{"compound": "ordered GaSe0.5S0.5", "space_group": "P-6m2", "system": "P-6m2 order with 0% unlike pairs", "method": "PBE+D4", "remark": "doubtful: it includes the strain energy of another functional's geometry", "configurational energy relative to the ordered P-6m2 structure containing 33% unlike pairs [meV/atom]": -0.481}
{"compound": "AlIn2Sb3", "space_group": "I-4m2", "method": "GGA-PBE", "incompressibility [GPa]": 39}
{"compound": "Bi3SbTe6", "system": "sheet", "method": "DFT-LDA", "electron affinity (EA) [eV]": 4.8}
{"compound": "Co2Mn2ZrCa", "space_group": "Imm2", "method": "GGA-PBEsol", "density of electronic states g(E) within roughly 0.2 eV on either side of the Fermi level [states/eV per atom]": 1.034, "degree of spin polarisation around EF [%]": -14.30, "largest local magnetic moment (spin contribution) [Bohr magnetons]": 2.048}
{"compound": "In2SbBr", "system": "free-standing 2D crystal, on the lattice of In2SbCl", "method": "vdW-DF-C09", "electron effective mass [m_e]": 0.35}
{"compound": "Ni2Na2Ge2O7", "space_group": "Ama2", "method": "r²SCAN", "largest local magnetic moment (spin contribution) [Bohr magnetons]": 1.690}
{"compound": "Al4Ni3Pt", "space_group": "P4/mmm", "system": "+3.6% shear strain between [001] and [110]", "method": "LDA (VWN)", "density of electronic states g(E) within roughly 0.2 eV on either side of the Fermi level [states/eV per atom]": 0.404}
{"compound": "Mg3Zn2O5", "space_group": "R-3m", "method": "SevenNet-l3i5 (machine-learned potential)", "c44 [GPa]": 65.89}
{"compound": "NiPdGeSi", "space_group": "Pmn21", "system": "+1% biaxial strain in the (100) plane", "method": "r²SCAN", "density of electronic states g(E) within roughly 0.2 eV on either side of the Fermi level [states/eV per atom]": 0.299, "E(ε) − E(0) [meV/atom]": 0.897, "average in-plane stress (σxx + σyy)/2 (tensile > 0) [GPa]": 1.128}
{"compound": "lautite (CuAsS)", "system": "-0.5% biaxial strain in the (010) plane", "expt.": "CuAsS (Pnma): a = 11.347, b = 3.753, c = 5.453 Å (298 K, diffraction, on the paper's own axes); unstrained CuAsS (lautite, Pna21): density 4.9 g/cm³", "method": "r²SCAN", "a [angstrom]": 11.28, "b-axis lattice constant [angstrom]": 3.786, "c-axis length [angstrom]": 5.382, "calculated density [g/cm^3]": 4.928, "mean nearest-neighbour (NN) spacing [angstrom]": 2.265, "minimum distance from S to its nearest neighbors [angstrom]": 2.262}
{"compound": "rock-salt germanium monosulfide", "space_group": "Fm-3m", "expt.": "GeS (alpha-SnS type, Pnma): bulk modulus 40.7 GPa", "method": "GGA-PBEsol", "incompressibility [GPa]": 72}
{"compound": "TiHf2Se6", "space_group": "R-3", "system": "-1.2% uniaxial strain along [11-20]", "method": "PBE+D3(BJ)", "E(ε) − E(0) [meV/atom]": 1.192, "longitudinal stress in uniaxial tension (+) or compression (−) [GPa]": -1.259}
{"compound": "ordered Mg0.25Zn0.75O", "space_group": "P3m1", "method": "PET-OMat-S (machine-learned potential)", "remark": "without LO-TO splitting", "highest phonon wavenumber at q = 0 (without LO–TO splitting) [cm^-1]": 574}
{"compound": "ordered AlP0.5As0.5", "space_group": "R3m", "system": "-1% biaxial strain in the (0001) plane", "method": "HSE06@PBE", "computed direct band gap [eV]": 2.964}
{"compound": "alpha-sodium disulfide", "system": "-2% biaxial strain in the (0001) plane", "method": "GLLB-SC", "harmonic mean of the directional hole effective masses [m_e]": 1.195}
{"compound": "GaIn2As3", "space_group": "Imm2", "system": "+2% biaxial strain in the (001) plane, other dimensions held", "method": "GGA-PBE", "mean nearest-neighbour (NN) spacing [angstrom]": 2.592, "minimum distance from As to its nearest neighbors [angstrom]": 2.532, "longest As–X distance (X = first-shell neighbor) [angstrom]": 2.709}
{"compound": "HfSiS", "space_group": "P4/nmm", "system": "+2% biaxial strain in the (001) plane", "method": "GGA-PBEsol", "remark": "without LO-TO splitting", "highest phonon wavenumber at q = 0 (without LO–TO splitting) [cm^-1]": 337}
{"compound": "BiZn2Ni2As", "space_group": "P4mm", "method": "SevenNet-l3i5 (machine-learned potential)", "remark": "doubtful: it relaxed to a cell whose proportions differ from the given one's by over 8%", "polycrystalline shear modulus in the Voigt-Reuss-Hill approximation [GPa]": 21.27, "E_Hill [GPa]": 59.78, "c11 [GPa]": 132.8, "c12 [GPa]": 119.8, "c13 [GPa]": 79.38, "c33 [GPa]": 133.5}
{"compound": "niobium", "expt.": "C44 28 GPa (bcc, single crystal, ultrasonic), Poisson's ratio 0.38, longitudinal speed of sound 5068 m/s (293 K), transverse speed of sound 2090 m/s, Debye temperature 275 K (bcc, 298 K)", "method": "r²SCAN", "c44 [GPa]": 16.63, "polycrystalline Poisson's ratio ν (Hill average)": 0.424, "longitudinal sound velocity vl (polycrystalline) [km/s]": 5.015, "polycrystalline shear wave velocity [km/s]": 1.820, "Debye temperature derived from elastic moduli [K]": 235.1}
{"compound": "HfMoCN", "space_group": "P4/mmm", "method": "SevenNet-l3i5 (machine-learned potential)", "polycrystalline shear modulus in the Voigt-Reuss-Hill approximation [GPa]": 106.9, "E_Hill [GPa]": 284.6, "c11 [GPa]": 414.0, "c12 [GPa]": 270.2, "c13 [GPa]": 141.9, "c33 [GPa]": 582.6}
{"compound": "beta-FeB", "space_group": "Pnma", "system": "-2.4% biaxial strain in the (100) plane", "method": "MACE-MPA-0 (machine-learned potential)", "E(ε) − E(0) [meV/atom]": 15.13, "average in-plane stress (σxx + σyy)/2 (tensile > 0) [GPa]": -13.42}
{"compound": "Nb2Ta2HfC5", "space_group": "R-3m", "system": "-4.5% biaxial strain in the (0001) plane", "method": "GGA-PBE", "density of electronic states g(E) within roughly 0.2 eV on either side of the Fermi level [states/eV per atom]": 0.309, "E(ε) − E(0) [meV/atom]": 93.72, "average in-plane stress (σxx + σyy)/2 (tensile > 0) [GPa]": -30.31}
{"compound": "RhRu2", "space_group": "C2/c", "system": "+1.2% uniaxial strain along [001]", "method": "r²SCAN", "a [angstrom]": 8.132, "b-axis lattice constant [angstrom]": 4.680, "c-axis length [angstrom]": 5.137, "calculated density [g/cm^3]": 12.36, "mean nearest-neighbour (NN) spacing [angstrom]": 2.641, "minimum distance from Ru to its nearest neighbors [angstrom]": 2.641}
{"compound": "ordered Ge0.1Si0.9", "space_group": "R3m", "method": "PET-OMat-S (machine-learned potential)", "softest optical mode frequency at q = 0 (negative if unstable) [cm^-1]": 71.27}